## Mg6CdZnO8 [No. 123], neutral O monovacancy (V_O) (next to 2 Cd and 4 Mg), 32 atoms/cell
DFT-PBE results
calculated widest gap near the Fermi level: 2.035 eV
calculated gap between filled and empty levels: 2.035 eV

## anduoite (RuAs2)
PBEsol0 results
remark: doubtful
calculated widest gap near the Fermi level: 1.722 eV
calculated gap between filled and empty levels: 1.722 eV
experimental value: band gap = 0.8 eV (powder, 300 K, optical reflectance)

## MgInAlO4 [No. 74]
HSE06@PBE results
calculated widest gap near the Fermi level: 4.303 eV
calculated gap between filled and empty levels: 4.303 eV

## cubic perovskite SrTiO3, Ag-for-Sr substitution (Ag_Sr), 1 of 8 replaced
vdW-DF-cx results
calculated widest gap near the Fermi level: 1.947 eV
calculated gap between filled and empty levels: 0.000 eV
experimental value: undoped SrTiO3 (Pm-3m): band gap = 3.1 eV (powder, diffuse reflectance)

## α-Si3N4 [No. 159], C-for-N substitution (C_N) (site 4 of 4), 1 of 16 replaced
DFT-PBE results
calculated widest gap near the Fermi level: 3.116 eV
calculated gap between filled and empty levels: 1.243 eV
experimental value: undoped Si3N4 (P31c): optical gap = 5.6 eV (powder, diffuse reflectance edge)

## M'-YTaO4, neutral Y monovacancy (V_Y), 24 atoms/cell
optB88-vdW results
calculated widest gap near the Fermi level: 3.239 eV
calculated gap between filled and empty levels: 0.312 eV
experimental value: YTaO4 (P2/c): optical gap = 5.1 eV (at an unstated temperature, from absorption and luminescence, on a powder)

## β-Y2Si2O7 [No. 12], Ge-for-Si substitution (Ge_Si), 1 of 6 replaced
DFT-PBE results
calculated widest gap near the Fermi level: 4.822 eV
calculated gap between filled and empty levels: 4.822 eV

## InGaZnO4 [R3m], N substituting for O (next to 1 Ga and 3 In), 1 in 16
DFT-PBE results
calculated widest gap near the Fermi level: 0.854 eV
calculated gap between filled and empty levels: 0.000 eV
experimental value: undoped InGaZnO4 (R-3m): band gap = 3.27 eV (powder, optical gap)

## AlGaF6 [No. 148]
PBE0@PBE results
calculated widest gap near the Fermi level: 8.910 eV
calculated gap between filled and empty levels: 8.910 eV

## AgInI4 [P2/m], neutral I vacancy (next to 1 Ag and 2 In), 24-atom cell
PBE+D3(BJ) results
calculated widest gap near the Fermi level: 1.238 eV
calculated gap between filled and empty levels: 0.000 eV

## KNaTa2O6 [No. 123], W-for-Ta substitution (W_Ta), 1 of 6 replaced
DFT (LDA) results
calculated widest gap near the Fermi level: 1.512 eV
calculated gap between filled and empty levels: 0.000 eV

## Ge3Si3N8 [No. 44], Al-for-Si substitution (Al_Si) (6-fold site), 1 of 6 replaced
WC results
remark: doubtful: the moment doesn't fit the electron count, so bands are partly filled on this k-mesh
calculated widest gap near the Fermi level: 1.910 eV
calculated gap between filled and empty levels: 0.000 eV

## Ga2SeS, neutral S-on-Se antisite in a sheet, 32-atom cell
DFT-HSE06 results
calculated widest gap near the Fermi level: 2.924 eV
calculated gap between filled and empty levels: 2.924 eV

## Li6ZnO4 [No. 137], Ga-for-Zn substitution (Ga_Zn), 1 of 4 replaced
DFT-PBEsol results
calculated widest gap near the Fermi level: 3.231 eV
calculated gap between filled and empty levels: 0.000 eV

## Pb2F2ClBr [P4mm]
DFT-PBE results
calculated widest gap near the Fermi level: 3.015 eV
calculated gap between filled and empty levels: 3.015 eV

## Al2PAs [No. 115], neutral As monovacancy (V_As), 32 atoms/cell
DFT-r2SCAN results
calculated widest gap near the Fermi level: 0.252 eV
calculated gap between filled and empty levels: 0.180 eV

## calcite-type ZnCO3
PBE+D3 results
calculated widest gap near the Fermi level: 3.560 eV
calculated gap between filled and empty levels: 3.560 eV

## corundum-type In2O3, Sn-for-In substitution (Sn_In), 1 of 12 replaced
DFT-PBE results
remark: doubtful: the k-mesh, or the interpolation on it, may be too coarse
calculated widest gap near the Fermi level: 0.902 eV
experimental value: undoped In2O3 (corundum type, R-3c): band gap = 3.0 eV (approximate)

## GeSb2Se4 [No. 160], Sn-for-Sb substitution (Sn_Sb) (site 1 of 2), 1 of 8 replaced
rev-vdW-DF2 results
calculated widest gap near the Fermi level: 0.219 eV
calculated gap between filled and empty levels: 0.000 eV

## InGaN2 [P3m1], under +1% of biaxial strain in the (0001) plane (on the ordered crystal's own axes)
DFT-PBEsol results
calculated widest gap near the Fermi level: 0.301 eV
calculated gap between filled and empty levels: 0.301 eV
experimental value: In0.5Ga0.5N (alloy, wurtzite, P63mc): band gap = 1.75 eV (film, 295 K, optical absorption)

## GeC, neutral C monovacancy (V_C) in a sheet, 32 atoms/cell
RPBE+D3 results
remark: doubtful
calculated widest gap near the Fermi level: 0.706 eV

## MgZnGeO4 [No. 74], Au-for-Zn substitution (Au_Zn), 1 of 4 replaced
DFT-PBE results
calculated widest gap near the Fermi level: 0.471 eV
calculated gap between filled and empty levels: 0.000 eV

## GeSiO4 [No. 65], neutral F interstitial (F_i), 24 atoms/cell
PBE0 results
remark: doubtful
calculated widest gap near the Fermi level: 4.377 eV

## Zn3Si2GeN6 [No. 157], Al-for-Si substitution (Al_Si), 1 of 6 replaced
PBE+D3(BJ) results
calculated widest gap near the Fermi level: 0.307 eV
calculated gap between filled and empty levels: 0.000 eV

## GeSi5 [No. 2]
DFT-HSE06 results
calculated widest gap near the Fermi level: 1.172 eV
calculated gap between filled and empty levels: 1.172 eV

## W2MoS3Se3, Br-for-S substitution (Br_S) (site 2 of 3) in a sheet, 1 of 9 replaced
DFT-PBE results
calculated widest gap near the Fermi level: 1.288 eV
calculated gap between filled and empty levels: 0.122 eV

## GeSi2N4 [Cc], neutral Li interstitial, 28-atom cell
LAK results
calculated widest gap near the Fermi level: 4.127 eV
calculated gap between filled and empty levels: 0.000 eV

## Ge3Hf3N8 [No. 174]
DFT-r2SCAN results
calculated widest gap near the Fermi level: 1.937 eV
calculated gap between filled and empty levels: 1.937 eV

## tetragonal γ-LiAlO2
HSE06@PBE results
calculated widest gap near the Fermi level: 6.442 eV
calculated gap between filled and empty levels: 6.442 eV

## ScAlN2 [No. 156]
rSCAN results
calculated widest gap near the Fermi level: 3.179 eV
calculated gap between filled and empty levels: 3.179 eV

## Cd4S2TeSe [No. 121], P-for-Te substitution (P_Te), 1 of 4 replaced
DFT-PBEsol results
calculated widest gap near the Fermi level: 0.583 eV
calculated gap between filled and empty levels: 0.000 eV

## B2NP [R3m]
DFT-r2SCAN results
calculated widest gap near the Fermi level: 0.556 eV
calculated gap between filled and empty levels: 0.556 eV